Simulation summary

* TmNi4Al8 (space group I4/mmm): DFT (PBE) volume 14 Å³/atom
* CsCl-type HgLi: r2SCAN meta-GGA volume 18 Å³/atom [measured: volume = 17.76 Å³/atom (diffraction)]
* AlAs$_{4}$GaIn$_{2}$ (space group Pm): PET-OMat-S (machine-learned potential) volume 26 Å³/atom
* c-boron nitride, at a pressure of 4.5 GPa: GFN1-xTB (tight binding) volume 6 Å³/atom [measured: BN (F-43m) at ambient pressure: volume = 5.91 Å³/atom (diffraction)]
* IrMo (space group P$\bar{3}$m1): SevenNet-l3i5 (machine-learned potential) volume 15 Å³/atom [measured: IrMo (Pmma): volume = 14.64 Å³/atom (diffraction)]
* Ga$_{2}$NP (space group P$\bar{6}$m2): DFT-LDA (remark: doubtful: it relaxed to a cell whose proportions differ from the given one's by over 8%) volume 16 Å³/atom
* In2Ga2Sb3P (space group R3m): DFT (PBE) volume 31 Å³/atom
* C$_{2}$N$_{3}$Zr$_{5}$ (space group R$\bar{3}$m), (0001) in-plane biaxial strain of -3%: PET-OMAD-S (machine-learned potential) volume 12 Å³/atom
* IrO$_{4}$Pt (space group P$\bar{3}$m1), (0001) in-plane biaxial strain of -0.8%: r2SCAN+rVV10 volume 11 Å³/atom
* HCl (space group I4mm), at 2 GPa: rev-vdW-DF2 volume 16 Å³/atom [measured: HCl (Cmc21) at ambient pressure: volume = 19.77 Å³/atom (diffraction)]
* ordered Zr$_{0.5}$Ti$_{0.5}$O$_{2}$ (space group P$\bar{4}$m2), at a pressure of 5 GPa: r2SCAN meta-GGA volume 10 Å³/atom
* zinc-blende gallium(III) antimonide (space group F$\bar{4}$3m), +2% uniaxial deformation along [001]: PBE+D3(BJ) volume 30 Å³/atom
* Cu6Ir3Pt (space group P-6m2), at 4 GPa: PBE+D3(BJ)-ATM volume 13 Å³/atom
* WVO4 (space group Cmmm): DFT (PBE) volume 11 Å³/atom
* Li2CuAs (space group Fm-3m): DFT (PBE) volume 14 Å³/atom
* Pb$_{2}$S$_{2}$SeSn (space group Imm2), -2% uniaxial deformation along [100]: DFT-LDA volume 25 Å³/atom